In5P4Sb (No. 82) was studied in RPBE, where its computed smallest direct gap equals 0.651 eV.
K2Hg3Ge2S8 (C2) (+3% uniaxial strain along [100], other dimensions held) was studied in DFT-LDA, where its computed smallest direct gap equals 1.940 eV.
Within HSE06@PBE, In2GaAl5N8 (No. 156) (-1.6% biaxial strain in the (0001) plane) is found to have a computed smallest direct gap of 1.911 eV.
GaAlSb2 (No. 115) was studied in rSCAN, where its computed smallest direct gap equals 0.899 eV.
4H-Si (+3% biaxial strain in the (11-20) plane, other dimensions held) was studied in PBE0, where its computed smallest direct gap equals 2.465 eV. In experiments on unstrained Si (Fd-3m), the smallest direct gap is 3.4 eV (300 K).
Within HSE06@PBE, WMoS3Se (No. 156) (+2% biaxial strain in the (0001) plane) is found to have a computed smallest direct gap of 1.369 eV.
Ruddlesden-Popper Sr2ZrO4 (No. 139) (+0.5% uniaxial strain along [110]) was studied in DFT (PBE), where its computed smallest direct gap equals 3.344 eV.
Pb7S4Se3 (No. 166) (R-3m order with 43% unlike pairs) was studied in DFT (PBE), where its computed smallest direct gap equals 0.463 eV.
NaLuS2 (No. 166) was studied in PBE0@PBE, where its computed smallest direct gap equals 5.150 eV.
gamma-HMnO2 (P21/c) was studied in HSE06 hybrid DFT, where its computed smallest direct gap equals 3.336 eV and its largest spin moment on one atom equals 3.763 μB.
3R-MoSSe (R3m) (+2% uniaxial strain along [11-20]) was studied in HSE06@PBE, where its computed smallest direct gap equals 2.052 eV.
Within PBE0, Mg4TiSiO8 (No. 216) is found to have a computed smallest direct gap of 7.305 eV.
Within DFT (PBE), Rb2Pd3Se4 (Fddd) is found to have a computed smallest direct gap of 1.010 eV.
MgZn5Se6 (P3m1) (+0.8% biaxial strain in the (10-10) plane) was studied in HSE06@PBE, where its computed smallest direct gap equals 2.536 eV.
Within HSE06 hybrid DFT, 1T-ZrSe2 (No. 164) (on the lattice of SnSe2) is found to have a computed smallest direct gap of 1.547 eV. Measurements on unstrained ZrSe2 (P-3m1) find a smallest direct gap of 1.61 eV.
CdSnO3 (C2/m) was studied in HSE06@PBE, where its computed smallest direct gap equals 2.050 eV. In the lab, CdSnO3 (Pnma) shows a band gap of 3.0 eV (powder).
Ga2AlP3 (No. 119) was studied in HSE06@PBE, where its computed smallest direct gap equals 2.537 eV.
Within BLYP+D3, Cs2Au2I3Cl3 (No. 42) is found to have a computed smallest direct gap of 0.404 eV.
A two-dimensional crystal of TiSSe (+3% biaxial strain in its plane) was studied in GFN1-xTB (tight binding), where its computed smallest direct gap equals 0.241 eV.
Within LAK, GeSi2N4 (No. 11) (+1% biaxial strain in the (100) plane) is found to have a computed smallest direct gap of 4.391 eV.
MgZnO2 (Pmm2) was studied in GW (G0W0@PBE), where its computed smallest direct gap equals 4.056 eV. As measured, MgZnO2 (alloy, P63mc) has a band gap of 4.5 eV (film).
LaAl2BO6 (No. 155) (on the lattice of LaSc2BO6) was studied in DFT (PBE), where its computed smallest direct gap equals 2.718 eV.
4H-SiC (P63mc) (started as P63mc) was studied in DFT (PBE), where its computed smallest direct gap equals 3.333 eV. Experimentally, SiC (cubic, F-43m) has a smallest direct gap of 6.0 eV (300 K).
LaScO3 (P63/mmc) was studied in HSE06 hybrid DFT, where its computed smallest direct gap equals 5.045 eV. When LaScO3 (Pnma) is measured, the band gap is 6.0 eV (onset of optical conductivity).
Within DFT-LDA, Li2BiNbO6 (No. 148) is found to have a computed smallest direct gap of 1.885 eV.
Li4TiO4 (No. 63) (-0.5% uniaxial strain along [001]) was studied in HSE03, where its computed smallest direct gap equals 6.137 eV.
A two-dimensional crystal of CdSeMoO6 was studied in DFT (PBEsol), where its computed smallest direct gap equals 3.474 eV.
Within DFT-LDA, BiAlO3 (No. 99) is found to have a computed smallest direct gap of 2.357 eV.
Cd2SSe (No. 115) was studied in r²SCAN+D3(BJ), where its computed smallest direct gap equals 1.239 eV.
Within DFT-LDA, Os4GeSi3 (No. 146) is found to have a computed smallest direct gap of 0.497 eV.
Within DFT (PBE), InAlPSb (No. 115) (-1% uniaxial strain along [100]) is found to have a computed smallest direct gap of 0.168 eV.
GaAl2BN4 (No. 6) was studied in HSE06 hybrid DFT, where its computed smallest direct gap equals 4.877 eV.